Simulation summary

1. CuMg8Cd16Zn7Se32 (space group C2, No. 5): r2SCAN+rVV10 atomic volume 26.1 Å3/atom
2. ordered Ga0.75Al0.25P (space group P-43m, No. 215), germanium at the phosphorus position: r2SCAN, against HSE06's band edges donor level below the CBM 2.09 eV, acceptor ionisation energy (EA − EV) 0.57 eV, depth of the deepest CTL from the closest band edge 0.57 eV
3. Heusler Ni2MnSb (space group Fm-3m): DFT-r2SCAN minimum site-exchange energy of two unlike atoms 0.72 eV
4. mu-Ta6Ni7: DFT-r2SCAN formation energy per atom -0.26 eV atom⁻¹
5. CuSbP2Te6 (space group R-3, No. 148): DFT-r2SCAN r2SCAN electronic dielectric constant 17.15
6. V4GaC3 (space group P6_3/mmc, No. 194): DFT (LDA) modulus of rigidity (G) 185 GPa, Young's modulus 448 GPa
7. Sr4Ti3O10 (space group I4/mmm, No. 139), beryllium at an interstitial site: DFT-r2SCAN (remark: may include the filling of a band) binding energy Eb of one inserted Be atom -0.97 eV
8. Sr7HoAl16Si16O64 (space group P-3, No. 147): DFT-r2SCAN formation energy per atom -3.23 eV atom⁻¹
9. (110) Ti2NbGa surface (space group Cmcm, No. 63): DFT-r2SCAN surface energy γ 1.97 J m-2
10. K3NdAs2S8 (space group C2/c, No. 15): DFT-HSE06 (remark: 4f levels left out) theoretical min. direct gap 2.90 eV, theoretical electronic band gap Eg with SOC included 2.75 eV
11. (111) Cd2Sn2Sb3P surface (space group C2, No. 5): r2SCAN+rVV10 surface energy γ 0.55 J m-2
12. TbCd2Sn (space group P4/mmm), interstitial H: r2SCAN+rVV10 (remark: 4f moments left out) binding energy Eb of one inserted H atom -0.17 eV, relaxation volume Ω_rel of an interstitial hydrogen atom 2.2 Å3, ΔM_tot of the cell on adding one H atom 0.00 μ_B
13. rock-salt YN (space group Fm-3m): DFT-r2SCAN theoretical min. direct gap 0.98 eV [lab value: smallest direct gap = 1.45 eV (powder, optical absorption edge)]
14. (10-11) Hf4N3 surface (space group R3m, No. 160): BEEF-vdW, on RPBE's structures E_ads(H) from BEEF-vdW -1.17 eV
15. galena (PbS) (space group Fm-3m), interstitial O: the study of a defect (r2SCAN+rVV10, against HSE06's band edges) defect formation enthalpy at mid-gap EF under the growth conditions most favourable to the defect 1.43 eV, energy to form the interstitial from its elemental reservoir at a mid-gap Fermi level -0.70 eV
16. Mg16Cd7SnTe8Se16 (space group Pm): HSEsol theoretical electronic band gap Eg with SOC included 1.60 eV, D_calc 4.30 g/cc, ΔE vs. competing phases 78 meV per atom
17. scheelite-type BaMoO4 (space group I4_1/a, No. 88): HSE06 (on a learned potential's structures, which DFT didn't relax again where its forces were small, with any size correction from that potential's own relaxations, and in HSE06's lattice) HSE06-calculated migration energy Em of Cu_i along the easiest route 0.55 eV
18. ScB12 (space group Fm-3m): r2SCAN+rVV10 net magnetization 0.00 μB/atom
19. (10-10) SrPd3Cu2 surface (space group P6/mmm, No. 191): r2SCAN+rVV10 surface energy γ 1.59 J m-2
20. (110) ordered Sn0.25Si0.75 surface (space group P-4m2, No. 115): r2SCAN+rVV10 surface energy γ 1.21 J m-2
21. Hf3N2 (space group C2/m, No. 12): DFT-r2SCAN net magnetization 0.00 μB/atom
22. kotoite-type Mg3(BO3)2: DFT-r2SCAN minimum site-exchange energy of two unlike atoms 4.59 eV
23. ordered Cd0.75Zn0.25S (space group P-43m, No. 215): DFT-r2SCAN modulus of rigidity (G) 20 GPa, Young's modulus 55 GPa
24. Ga2MoO6 (space group P4_2/mnm, No. 136): DFT-r2SCAN B0 220 GPa